Calculated properties

GeCu2O4 (C2/c, monoclinic), under biaxial strain of -0.5% in the (110) plane; DFT-r2SCAN; maximum atom-resolved spin moment: 0.665 Bohr magnetons; strain energy: 0.503 meV/atom; average of the two in-plane principal stresses (tension taken as positive): -0.818 GPa; vs experiment: GeCu2O4 (I41/amd): ordered moment 0.89 μB (for Cu, roughly, at 2 K, by neutron diffraction, on a powder)
ZnRuBa2O6 (I4/mmm, tetragonal), at the lattice parameters of Sr2RuZnO6; DFT-HSE06; maximum atom-resolved spin moment: 1.103 Bohr magnetons
MnAg2SiSe4 (I-4, tetragonal); DFT-HSE06; maximum atom-resolved spin moment: 4.463 Bohr magnetons
BiOsCa2O6 (R-3, rhombohedral), under biaxial strain of -1% in the (0001) plane; DFT (LDA); maximum atom-resolved spin moment: 1.700 Bohr magnetons
Np2S5 (P42/nmc, tetragonal); rVV10 (remark: doubtful: the k-mesh, or the interpolation on it, may be too coarse); maximum atom-resolved spin moment: 2.957 Bohr magnetons
FeCoLiO3 (C2, monoclinic); DFT-r2SCAN; maximum atom-resolved spin moment: 4.016 Bohr magnetons
C20H14MnS10 (P-1); DFT-r2SCAN; maximum atom-resolved spin moment: 3.641 Bohr magnetons
CrAl2S4 (P-1); DFT-r2SCAN; maximum atom-resolved spin moment: 3.424 Bohr magnetons
AlCoMn2 (F-43m, cubic), +1.5% biaxial strain parallel to (110), zero out-of-plane strain; DFT-PBEsol (remark: doubtful); maximum atom-resolved spin moment: 2.532 Bohr magnetons; strain energy: 6.693 meV/atom; average of the two in-plane principal stresses (tension taken as positive): 6.263 GPa
MoPO5 (C2/c, monoclinic), at p = 4 GPa; DFT-HSE06; maximum atom-resolved spin moment: 0.874 Bohr magnetons
CuNd2O4 (I4/mmm, tetragonal), at p = 6 GPa; DFT-HSE06 (remark: doubtful); maximum atom-resolved spin moment: 2.815 Bohr magnetons; vs experiment: CuNd2O4 (I4/mmm): ordered moment 1.3 μB (for Nd, roughly, at 0.4 K, by neutron scattering, on a single crystal)
Cs2PuO2Cl4 (C2/m); DFT-r2SCAN; maximum atom-resolved spin moment: 2.279 Bohr magnetons